First-principles data

Ga₃AlAs₄(010) slab (Cm), 10.2 Å thick by AM05 => computed electronic band gap 0.89 eV; vs experiment: Ga0.75Al0.25As (alloy, F-43m): band gap = 1.81 eV (film, 300 K, direct, reflectivity)
MgHgS₂ (R3m) by HSE06@PBE => computed electronic band gap 1.71 eV
LiGe2N3 (Cmc21), (110) surface, 14.3 Å film by DFT (LDA) => computed electronic band gap 2.58 eV; vs experiment: bulk LiGe2N3 (Cmc21): band gap = 4.16 eV
In2GaAlS6 (R3) by DFT-HSE06 => computed electronic band gap 1.72 eV
lithia (Li₂O) (Fm3̄m), (111) surface plane, 15.9 Å thick by PBE+D3(BJ) => computed electronic band gap 2.93 eV; vs experiment: bulk Li2O (Fm-3m): band gap = 8.0 eV (single crystal)
B2 PdCu(110) slab, 6.4 Å thick by DFT-PBE => computed electronic band gap 0.00 eV; vs experiment: bulk PdCu (Pm-3m): band gap = 0 eV (metallic, no gap)
orthorhombic tridymite (silicon dioxide) (C222₁) by DFT-HSE06 => computed electronic band gap 7.31 eV; vs experiment: SiO2 (phase not stated): band gap = 9.0 eV (300 K)
TaNbCN (R3m) by RPBE => computed electronic band gap 0.00 eV
InGaN₂(112̄0) slab (R3̄m), 4.7 Å thick by DFT-HSE06 => computed electronic band gap 0.00 eV; vs experiment: In0.5Ga0.5N (alloy, wurtzite, P63mc): band gap = 1.75 eV (film, 295 K, optical absorption)
Ca₄PSbO(100) slab (I4mm), 11.3 Å thick by DFT (LDA) => computed electronic band gap 0.00 eV
tantalum phosphide (TaP) (I4₁md), (110) surface plane, 4.7 Å thick by DFT-r2SCAN => computed electronic band gap 0.00 eV; vs experiment: bulk TaP (I41md): band gap = 0 eV (metallic, no gap)
β-beryllia(001) slab, 9.4 Å thick by DFT-PBEsol => computed electronic band gap 5.44 eV; vs experiment: bulk BeO (P63mc): band gap = 10.6 eV
ZnSnSbP (Cc) by DFT-PBEsol => computed electronic band gap 0.18 eV
MgAl2H8 (P-3m1), sheet, 1 layer by HSEsol => computed electronic band gap 5.88 eV
MgZnSe₂(112̄0) slab (R3m), 4.0 Å thick by RPBE => computed electronic band gap 2.96 eV
Rb4HCl3 (P4/mmm) by DFT-PBE => computed electronic band gap 3.28 eV
zinc germanium nitride (ZnGeN₂) (P2₁/c) by DFT (LDA) => computed electronic band gap 1.66 eV; vs experiment: ZnGeN2 (Pna21): band gap = 3.4 eV (photoluminescence)
γ-ZrH (P42/mmc) by DFT-PBEsol => computed electronic band gap 0.00 eV
LiNH₂O₃ (P2₁/c), 2D form, 2-layer slab by HSE06@PBE => computed electronic band gap 4.44 eV
In₃P₂Sb(010) slab (Imm2), 19.4 Å thick by DFT-PBEsol => computed electronic band gap 0.34 eV
stannous oxide (SnO) (Pbcm) by vdW-DF-cx => computed electronic band gap 1.56 eV; vs experiment: SnO (P4/nmm): band gap = 0.7 eV
CrTiHfN₃ (Imm2) by HSE03 => computed electronic band gap 0.00 eV
InAlN₂(112̄0) slab (P3m1), 8.3 Å thick by DFT-PBE => computed electronic band gap 0.95 eV; vs experiment: Al0.5In0.5N (alloy, wurtzite, P63mc): optical gap = 2.56 eV (film, sputtered on sapphire, degenerate n-type 10^20-10^21 cm-3, Burstein-Moss shifted)
Hf₂ZrWC₄(010) slab (C2/m), 8.0 Å thick by DFT-PBEsol => computed electronic band gap 0.00 eV
RuCo₃Ni₂ (P3m1) by vdW-DF2 => computed electronic band gap 0.00 eV
Sn₂Pb₆Se₅TeS₂ (Pm) by DFT-HSE06 => computed electronic band gap 0.41 eV
Mg₄Cd₃O₇ (C2/m) by HSE03 => computed electronic band gap 2.24 eV
quaternary Heusler RuFeCoSi(110) slab, 6.0 Å thick by DFT (LDA) => computed electronic band gap 0.00 eV
Cu₂CdSnTe₂S₂ (Fmm2) by DFT (LDA) => computed electronic band gap 0.00 eV
Mo₃Se₂S₄ (P1) by GLLB-SC => computed electronic band gap 1.20 eV
NbWO₄(100) slab (Cmmm), 14.1 Å thick by DFT-PBE => computed electronic band gap 0.00 eV
HgZnSSe(112̄0) slab (R3m), 8.3 Å thick by DFT (LDA) => computed electronic band gap 1.50 eV